Calculated properties

[PBEsol] Ru5Ir (space group P-62m): bulk modulus K = 356 GPa
[TASK] Mg2ZnO3(100) (space group #36), 14.7 Å slab: theoretical bandgap energy = 4.42 eV
[HSEsol] MgHg2Se3(010) (space group #44), 12.9 Å slab: theoretical bandgap energy = 1.55 eV
[MACE-MPA-0 (machine-learned potential)] Cd2ZnHg5S6Se2 (space group #1): cell volume per atom = 26.8 Å³ per atom
[PBEsol] YScAs (space group #129): cell volume per atom = 21.5 Å³ per atom
[SOGGA] GdNiBi (space group F-43m), neutral Ni interstitial, 24-atom cell, from the pure elements (remark: doubtful: it includes the strain energy of another functional's geometry): formation enthalpy = 1.16 eV
[AM05] PbSn2Te3 (space group #71), point defect V_{Te}^{0} (site 1 of 2), 30-atom cell, μi = μi(pure element) (remark: doubtful: it includes the strain energy of another functional's geometry): formation enthalpy = 1.99 eV
[TPSS] β-Sr2SiO4 (space group #14), point defect Rh_{Sr} (17-fold site), substitution level 1/8: total magnetization of the cell = 3 μB, maximum local spin moment = 2.231 μB
[HSE12s] Ti2CSn (space group #12): density of states N(E) averaged over approximately EF ± 0.4 eV = 0.484 states/eV per atom, modulus of rigidity (Hill average) = 70.12 GPa, VRH Young's modulus = 181.7 GPa, νH = 0.295, longitudinal sound speed in the polycrystalline material = 6.163 km s⁻¹, S-wave velocity of the polycrystalline material = 3.321 km s⁻¹ [observed: Ti2CSn (P63/mmc): shear modulus 83.9 GPa, Young's modulus 207.4 GPa, Poisson's ratio 0.24]
[PBEsol] Cs2PtSSe (space group #44), point defect V_{Pt}^{0}, 35-atom simulation cell (remark: doubtful: the moment doesn't fit the electron count, so bands are partly filled on this k-mesh): total magnetization of the cell = 1.231 μB, maximum local spin moment = 0.133 μB
[r2SCAN] Hf3Rh2Co (space group #123) (remark: doubtful: a missing or small moment may come from starting with too little spin, or none): density of states N(E) averaged over approximately EF ± 0.4 eV = 0.891 states/eV per atom
[HSE06] Pt4Cu3Al(100) (space group #12), 9.9 Å slab: density of states N(E) averaged over approximately EF ± 0.2 eV = 0.257 states/eV per atom
[HSE06] YAuSi (space group #186), point defect V_{Y}^{0}, 24-atom simulation cell: density of states N(E) averaged over approximately EF ± 0.4 eV = 0.335 states/eV per atom
[r2SCAN] Hg2ZnCd7S4Se6 (space group #8): E_f = -0.65 eV/atom
[LDA] TiMo3Se5Te3 (space group #1), point defect V_{Mo}^{0} (site 1 of 3), 24-atom simulation cell: density of states N(E) averaged over approximately EF ± 0.4 eV = 0.676 states/eV per atom
[HSE06] ScZrZn2(110) (space group #225), 9.3 Å slab (remark: doubtful: it includes the strain energy of another functional's geometry): surface energy γ = 1.61 J m-2